| crystal | symmetry | case | functional | remark | result | expt. |
|---|---|---|---|---|---|---|
| TiMo3S8 | Pmm2 | - | HSE03 | - | density of states within about 0.4 eV of the Fermi energy 0.211 states/eV per atom | - |
| monoclinic Hf7TaC6N2 | Cm | - | r2SCAN+SOC | - | density of states within about 0.4 eV of the Fermi energy 0.202 states/eV per atom | - |
| rhombohedral Zr6BI12 | R-3 | substitutional Nb on the Zr site (NbZr), site fraction 1/12 | BEEF-vdW | doubtful: the average over energy may be far from the value at the Fermi level itself, and can even change the other way | density of states within about 0.4 eV of the Fermi energy 0.242 states/eV per atom | - |
| SrAg5Se4 | Immm | neutral Se vacancy (6-fold site), 30-atom cell | PBEsol | - | density of states within about 0.4 eV of the Fermi energy 0.423 states/eV per atom | - |
| orthorhombic CaZn2Al2 | Cmme | substitutional Tl on the Al site (TlAl) (5-fold site), site fraction 1/12 | r²SCAN | - | density of states within about 0.4 eV of the Fermi energy 0.321 states/eV per atom | - |
| Ca2Pt7GaP3 | I-4m2 | neutral Pt vacancy (site 1 of 4), 26-atom cell | r²SCAN | - | density of states within about 0.4 eV of the Fermi energy 0.326 states/eV per atom | - |
| hexagonal ZrZn3 | P6_3/mmc | neutral vacancy on the Zr sublattice (VZr), 24 atoms per supercell | mBEEF | - | density of states within about 0.4 eV of the Fermi energy 0.417 states/eV per atom | - |
| triclinic Pt3Pd7 | P-1 | substitutional Cu on the Pd site (CuPd) (site 1 of 4), site fraction 1/21 | PBEsol | - | density of states within about 0.4 eV of the Fermi energy 1.559 states/eV per atom | - |
| L10 TaIr | - | - | OFR2 | - | density of states within about 0.4 eV of the Fermi energy 0.746 states/eV per atom | - |
| cubic Mn4Ir3PtSn4 | P-43m | - | optB88-vdW | not the ground state | density of states within about 0.4 eV of the Fermi energy 0.830 states/eV per atom; spin polarisation near the Fermi level -30.77 %; largest on-site spin moment 3.532 μB | - |
| La5Co2Te | Fmmm | - | HSE06 | - | density of states within about 0.4 eV of the Fermi energy 0.747 states/eV per atom | - |
| ZrPd5As | P4/mmm | neutral Zr interstitial, 28-atom cell | HSE06 | - | density of states within about 0.4 eV of the Fermi energy 0.312 states/eV per atom | - |
| monoclinic LaY2Ir7Cu2 | C2/m | - | r2SCAN+SOC | - | density of states within about 0.4 eV of the Fermi energy 0.689 states/eV per atom | - |
| tetragonal MgRhCu2 | P4/mmm | neutral vacancy on the Cu sublattice (VCu), 32 atoms per supercell | r2SCAN+SOC | - | density of states within about 0.4 eV of the Fermi energy 0.524 states/eV per atom | - |
| Ta8CrCo15 | R-3m | - | PBEsol | - | density of states within about 0.4 eV of the Fermi energy 1.367 states/eV per atom; spin polarisation near the Fermi level -2.20 % | - |
| Y3Co2Sn3 | P-1 | Pb substituting for Sn (3-fold site), 1 in 12 | HSE12 | - | density of states within about 0.4 eV of the Fermi energy 0.382 states/eV per atom | - |
| trigonal AuSb4Te7 | P-3m1 | - | HSE06+D3(BJ) | - | density of states within about 0.4 eV of the Fermi energy 0.267 states/eV per atom | - |
| cubic CrIr3 | Pm-3m | substitutional Ni on the Ir site (NiIr), doped with 4.17% nickel | r²SCAN | - | density of states within about 0.4 eV of the Fermi energy 0.716 states/eV per atom; spin polarisation near the Fermi level 33.95 %; total magnetic moment per cell 11.59 μB; largest on-site spin moment 2.400 μB | - |
| monoclinic Li2CuRhO4 | P2/m | substitutional Al on the Cu site (AlCu), site fraction 1/4 | PBEsol | - | density of states within about 0.4 eV of the Fermi energy 0.413 states/eV per atom; spin polarisation near the Fermi level -1.99 %; total magnetic moment per cell 2.478 μB; largest on-site spin moment 0.316 μB | - |
| trigonal Ba3FeTa2O9 | P-3m1 | neutral vacancy on the O sublattice (VO) (next to 2 Ta), 30 atoms per supercell | r2SCAN+rVV10 | - | density of states within about 0.4 eV of the Fermi energy 0.122 states/eV per atom; spin polarisation near the Fermi level -54.36 %; total magnetic moment per cell 7.619 μB; largest on-site spin moment 3.554 μB | - |
| Mn2Ga5 | P4/mbm | - | BEEF-vdW | - | density of states within about 0.4 eV of the Fermi energy 0.457 states/eV per atom; spin polarisation near the Fermi level -12.50 %; largest on-site spin moment 2.374 μB | ordered moment = 1.777 μB (for Mn, neutron diffraction) |
| cubic Ag3Sn | Pm-3m | - | HSE06 | doubtful | density of states within about 0.4 eV of the Fermi energy 0.248 states/eV per atom | - |
| trigonal Y3Sb2S | P-3m1 | - | r²SCAN | - | density of states within about 0.4 eV of the Fermi energy 0.286 states/eV per atom | - |
| tetragonal Pd2AuZn | P4/mmm | - | HISS | - | density of states within about 0.4 eV of the Fermi energy 0.183 states/eV per atom | - |